Computed values

## H2HfS [I4mm, #107]
PBEsol results
theoretical min. direct gap: 1.250 eV

## CaSn2Te3 [Immm], on the lattice of CaPb2Te3
PBEsol0 results
theoretical min. direct gap: 1.598 eV

## CuPt-ordered Ga0.5Al0.5As, under an applied pressure of 1.5 GPa
WC results
theoretical min. direct gap: 0.884 eV

## Na2Pt intermetallic [Fm-3m, #225]
PBE0 results
theoretical min. direct gap: 1.852 eV

## S5SeSn2Zr [P3m1, #156], +1.6% biaxial strain parallel to (0001), zero out-of-plane strain
HSE06+D3(BJ) results
theoretical min. direct gap: 1.991 eV
strain-induced change in total energy: 6.089 meV per atom
average of the two in-plane principal stresses (tension taken as positive): 2.667 GPa

## ordered Mg0.4Zn0.6O [Cm, #8]
LDA results
theoretical min. direct gap: 1.539 eV
measured: Mg0.4Zn0.6O (alloy, wurtzite, P63mc): optical gap 4.35 eV (film, 298 K, direct-gap plot, excitonic edge, barrier layer, optical transmittance)

## calcium magnesium oxide Ca2MgO3 [Immm, #71], under an applied pressure of 1.5 GPa
CAM-B3LYP results
theoretical min. direct gap: 9.213 eV

## rubidium vanadium chloride RbVCl6 [C2/m, #12]
TPSSh results
remark: doubtful: it relaxed to a cell whose proportions differ from the given one's by over 8%
theoretical min. direct gap: 1.752 eV

## ZnHfO3 [R3c], +1.5% uniaxial strain along [1-100]
HSE06 results
theoretical min. direct gap: 5.304 eV

## palmierite-type strontium orthovanadate
HISS+SOC results
theoretical min. direct gap: 6.459 eV
measured: optical gap 3.85 eV (rhombohedral, fundamental absorption boundary, optical absorption)

## Ba4SeTe3 [Cmmm], -0.8% biaxial strain in the (001) plane
N12 results
theoretical min. direct gap: 1.641 eV

## potassium magnesium cadmium phosphide KMg2Cd2P3 [R-3m, #166]
HISS results
theoretical min. direct gap: 1.820 eV
direction-averaged hole mass m_h (harmonic mean): 0.230 m0

## Ga2AlP3 [Pmm2]
LDA results
theoretical min. direct gap: 1.532 eV

## cesium zinc indium fluoride CsZnInF6 [P312, #149]
DSH results
theoretical min. direct gap: 11.29 eV

## potassium tin aluminum fluoride KSnAlF6 [P1, #1]
DD-r²SCANH results
theoretical min. direct gap: 8.457 eV

## ilmenite zinc metastannate, +3% biaxial strain parallel to (0001), zero out-of-plane strain
HSE06 results
theoretical min. direct gap: 3.046 eV
measured: unstrained ZnSnO3 (R-3): optical gap 3.7 eV (at an unstated temperature, by optical absorption)